When CuMnVO4 (Cmcm) is measured, the volume is 11.67 Å³/atom (293 K, diffraction).
Task: estimate the r2SCAN+U result for CuMnVO<sub>4</sub> [Imma].
Answer: volume per atom 10.6 Å³/atom

Q: What does r2SCAN+rVV10 give for Ni(NH<sub>3</sub>)<sub>2</sub>I<sub>2</sub> [C2/m]?
A: The calculated minimum direct band gap is 1.51 eV.

Q: What does r2SCAN give for GdNi2Si [Cmcm]?
A: The volume per atom is 15.9 Å³/atom.

Task: estimate the r2SCAN+U result for Co<sub>2</sub>CrTaO<sub>6</sub> [R3].
Answer: total magnetic moment per atom 0.30 μB per atom

Q: What does r2SCAN give for CuMg2O2Cl2 [I4/mmm]?
A: The calculated band-gap energy is 0.91 eV.

Q: What does r2SCAN+rVV10 give for TlAgCd2Te3 [R3m]?
A: The mass density is 6.75 g/cm^3, the E<sub>compound</sub> − E<sub>competing</sub> phases is 71 meV atom⁻¹ and the cohesive energy per atom is 2.57 eV/atom.

Task: estimate the r2SCAN+rVV10 result for BeSc(SH)<sub>3</sub>S [P1].
Answer: heat of formation -0.87 eV/atom

Q: What does r2SCAN give for DyCuF<sub>6</sub> [I4/m] (remark: 4f moments left out)?
A: The maximum on-site magnetic moment is 1.25 μB, the μ_0M_s is 0.00 T and the energy of the lowest non-ferromagnetic order relative to the ferromagnetic state is -11 meV per magnetic atom.

Q: What does PBE force theorem, mean field give for WMn<sub>2</sub>Co<sub>4</sub>Ge [I4<sub>1</sub>/amd] (transition: Curie)?
A: The mean-field Curie temperature from the magnetic force theorem is 1251 K.

Task: estimate the HSE06 result for CaMg<sub>2</sub>As<sub>2</sub> [P-3m1].
Answer: calculated band-gap energy 1.89 eV

When ZrO2 (baddeleyite, P21/c) is measured, the formation enthalpy is -258.2 kcal/mol.
Task: estimate the PBE result for rutile-type ZrO<sub>2</sub>.
Answer: heat of formation -3.38 eV/atom

Q: What does PBE give for Sr<sub>2</sub>Pt [Pnnm]?
A: The total magnetic moment per atom is 0.00 μB per atom.